1. tetragonal europium zinc germanide (EuZn<sub>2</sub>Ge<sub>2</sub>) [P4/nmm, No. 129], under +3% shear between [110] and [001]: PBE net magnetic moment μ 1.38 μB/atom; vs measured: unstrained EuZn2Ge2 (I4/mmm): saturation moment per atom = 1.32 μB (powder, in a saturating field, 2 K, magnetization at 5.5 T)
2. monoclinic ordered GaSe<sub>0.75</sub>S<sub>0.25</sub> [Pm, No. 6]: PBE+D3(BJ) minimum optical phonon frequency ω<sub>min</sub> at the Γ point (imaginary modes negative) 58.28 cm-1
3. monoclinic Sc<sub>8</sub>P<sub>3</sub>I<sub>3</sub> [C2/m, No. 12], uniaxial [001] strain of -1%: PBE calculated electronic band gap 0.00 eV
4. ordered W<sub>0.5</sub>Mo<sub>0.5</sub>S<sub>2</sub>, sheet, in-plane ε<sub>xx</sub> = ε<sub>yy</sub> = +1%: PBE strain energy per atom 2.801 meV per atom, mean in-plane stress (σ<sub>xx</sub> + σ<sub>yy</sub>)/2 (negative in compression) 1.633 N/m
5. monoclinic palladium chromium oxide (PdCrO<sub>2</sub>) [C2/m, No. 12], uniaxial [010] strain of +1.5%: PBE net magnetic moment μ 0.00 μB/atom
6. monoclinic Sn<sub>2</sub>GeSiO<sub>8</sub> [Pm, No. 6], +1.5% biaxial strain in (001), no Poisson relaxation: PBEsol average nearest-neighbor distance ⟨d<sub>NN</sub>⟩ 1.916 angstrom, distance from oxygen to the closest atom in its first coordination shell 1.770 angstrom, longest O bond length in the first coordination shell 2.297 angstrom
7. orthorhombic ordered LiCl<sub>0.8</sub>Br<sub>0.2</sub> [Immm, No. 71], biaxial ε<sub>∥</sub> = -1.2%, (010) plane: HSE06@PBE calculated electronic band gap 6.92 eV
8. tetragonal cobalt platinum palladium silicide (Co<sub>2</sub>PtPdSi<sub>2</sub>) [P-4m2, No. 115], uniaxial [001] strain of +1.5%: WC electronic density of states near the Fermi level (within about 0.2 eV) 0.529 states/eV per atom
9. tetragonal platinum indium phosphide (Pt<sub>5</sub>InP) [P4/mmm, No. 123], biaxial ε<sub>∥</sub> = +1%, (110) plane: PBE electronic density of states near the Fermi level (within about 0.2 eV) 0.208 states/eV per atom, strain energy per atom 3.714 meV per atom, avg. in-plane stress (+ = tension) 3.656 GPa
10. Tl2Ga2SSe3 [P3m1]: PBEsol+D3(BJ) (remark: doubtful: it includes the strain energy of another functional's geometry) ΔH<sub>f</sub> -0.31 eV per atom
11. WMoSe4 [P-6m2], -1% biaxial strain in the (0001) plane: SevenNet-l3i5+D3(BJ) (machine-learned potential) atomic volume 19.7 Å³/atom
12. orthorhombic scandium nickel carbide (Sc<sub>3</sub>NiC<sub>4</sub>) [Immm, No. 71]: PBE electronic density of states near the Fermi level (within about 0.2 eV) 0.291 states/eV per atom